[DFT-LDA] MgCo6Ga6 (space group P6/mmm) (remark: doubtful: it includes the strain energy of another functional's geometry): ΔEf = -0.25 eV/atom
[PBE+D3(BJ)] WMo3Te8 (space group Pm): cell parameter a = 6.309 angstrom, lattice constant b = 3.468 angstrom, c = 13.29 angstrom, calculated density = 8.546 g/cc, average nearest-neighbour interatomic distance = 2.726 angstrom, lattice parameter β (conventional cell) = 94.11 deg
[HSE06@PBE] InS, sheet: E_vac − E_CBM = 4.43 eV
[PBE+D3(BJ)] NbSSe (space group P-6m2), +1.5% uniaxial strain parallel to [1-100]: E(ε) − E(0) = 1.771 meV per atom, uniaxial tensile stress (negative in compression) = 2.148 GPa
[MACE-MPA-0 (machine-learned potential)] Zn4S2SeTe (space group Pmm2): atomic volume = 23.3 Å3/atom
[DFT (PBE)] lithium iodide (space group P6_3mc), (0001) biaxial strain, ε∥ = +2.4%, ε⊥ = 0: calculated direct gap Eg,dir = 4.225 eV [experiment: LiI (P63mc): optical gap = 6.12 eV (film, exciton spectrum)]
[PBEsol+SOC] TiMo3Se4Te4, 2D sheet, at the lattice parameters of Hf3TiSe4Te4 (remark: doubtful): ionization potential = 5.14 eV
[r2SCAN meta-GGA] WPCl (space group P-6m2): electronic density of states near the Fermi level (within about 0.2 eV) = 0.606 states/eV per atom
[PBE+D3(BJ)] AuScSTe (space group R3m), on the lattice of AuAlSTe: calculated energy gap = 0.00 eV
[DFT (PBE)] TaNb3N4 (space group Pmm2) (remark: doubtful): static dielectric constant = 26.7
[DFT-LDA] Fe2CoNiB2 (space group Fmm2): atomic volume = 8.2 Å3/atom
[PET-OMat-S (machine-learned potential)] Cs4HfSnCl12 (space group R-3m): bulk modulus B0 = 9 GPa
[DFT (PBEsol)] TiCu2Al (space group P4mm): ΔEf = -0.20 eV/atom
[r2SCAN meta-GGA] Sn2GePb2 (space group Imm2): calculated density = 6.812 g/cc, average nearest-neighbour interatomic distance = 2.799 angstrom, cell parameter a = 4.608 angstrom, lattice constant b = 4.627 angstrom, c = 33.13 angstrom, average distance from the Pb site to its 4 nearest neighbors = 2.876 angstrom
[DFT (PBEsol)] RuCu (space group Pm-3m): c44 = 189.5 GPa, VRH Poisson's ratio = 0.365
[DFT (PBE)] Na6BiAs (space group P4/mmm): cell parameter a = 5.242 angstrom, c = 7.511 angstrom, calculated density = 3.394 g/cc, average nearest-neighbour interatomic distance = 3.194 angstrom